DFT results

Compound & Space group & System & lab value & Functional & Calculated energy band gap [eV] \\
\hline
PbHfO3 & R3m, no. 160 & -2.25% biaxial strain in the (0001) plane & unstrained PbHfO3 (perovskite, Pbam): band gap = 3.4 eV (optical measurement) & N12-SX & 4.3 \\
CuInNO & Pmc21, no. 26 & - & - & TASK & 0.0 \\
Ga2AlNP2 & Imm2, no. 44 & -3% biaxial strain in the (001) plane, other dimensions held & - & DFT-HSE06 & 1.1 \\
RbKAg2Te2 & C2/m & - & - & DFT-HSE06 & 1.3 \\